rVV10 predicts that triclinic W$_2$O$_2$I$_7$Br [#1] has a compression modulus of 31 GPa.
PET-MAD-S 1.6+D3(BJ) (machine-learned potential) gives tetragonal KMg$_4$Sb$_3$ (potassium magnesium antimonide) [#123] a compression modulus of 24 GPa.
HSE06 gives tetragonal SrAuSn$_2$Si (strontium gold tin silicide) [#107] a compression modulus of 66 GPa.
PBEsol predicts that monoclinic K$_3$La$_2$TbS$_6$ (potassium lanthanum terbium sulfide) [#12] has a compression modulus of 42 GPa.
HSE06 gives cubic ScIrSn intermetallic [#216] a compression modulus of 129 GPa.
PET-OMat-S (machine-learned potential) gives Ba2Zn3Sn [Pmm2] a compression modulus of 29 GPa.
PET-OMAD-S (machine-learned potential) gives InAl4P3Sb2 [R3m] a compression modulus of 64 GPa.
LDA gives trigonal KIrS$_2$ (potassium iridium sulfide) [#164] a compression modulus of 89 GPa.
PET-OMAD-S (machine-learned potential) predicts that hexagonal Nb$_2$Ge (niobium germanide) [#189] has a compression modulus of 174 GPa.
PBEsol gives trigonal BiLuO$_2$S [#156] a compression modulus of 120 GPa.
PET-OMat-S (machine-learned potential) gives trigonal TlMgScCl$_6$ (thallium magnesium scandium chloride) [#149] a compression modulus of 18 GPa.
PET-MAD-S 1.6+D3(BJ) (machine-learned potential) predicts that monoclinic PoTe$_3$Cl$_4$ [#8] has a compression modulus of 18 GPa.
PBEsol gives xenotime YPO4 [I41/amd] a compression modulus of 147 GPa. Experimentally, YPO4 (I41/amd) has a bulk modulus of 132 GPa (zircon, ultrasound).
PET-OMat-S+D3(BJ) (machine-learned potential) predicts that AgGaGeSeS3 [P1, no. 1] has a compression modulus of 38 GPa.
HISS predicts that rhombohedral K$_3$Cs$_3$TeS$_2$Se$_3$ [#146] has a compression modulus of 15 GPa.
HSE06 gives rhombohedral BaPdAgGa intermetallic [#160] a compression modulus of 48 GPa.
PET-OMat-S (machine-learned potential) predicts that hexagonal ScZrNi$_4$Al$_2$ intermetallic [#187] has a compression modulus of 132 GPa.
PET-OMat-S (machine-learned potential) gives tetragonal LiCd$_2$GaSe$_4$ (lithium cadmium gallium selenide) [#82] a compression modulus of 40 GPa.
r2SCAN gives tetragonal AlN (aluminum nitride) [#136] a compression modulus of 200 GPa. Experimentally, AlN (wurtzite, P63mc) has a bulk modulus of 207.9 GPa.
PBEsol gives tetragonal YCo$_2$NiB (yttrium cobalt nickel boride) [#123] a compression modulus of 180 GPa.
r2SCAN predicts that tetragonal PdCu$_2$Ag intermetallic [#123] has a compression modulus of 149 GPa.
PET-OMAD-S (machine-learned potential) predicts that CuAgAl2Se2Te2 [P1] has a compression modulus of 57 GPa.
r2SCAN gives monoclinic AlInP$_2$ (aluminum indium phosphide) [#8] a compression modulus of 79 GPa.
r2SCAN gives tetragonal K$_2$NaZnF$_6$ (potassium sodium zinc fluoride) [#87] (remark: doubtful) a compression modulus of 50 GPa.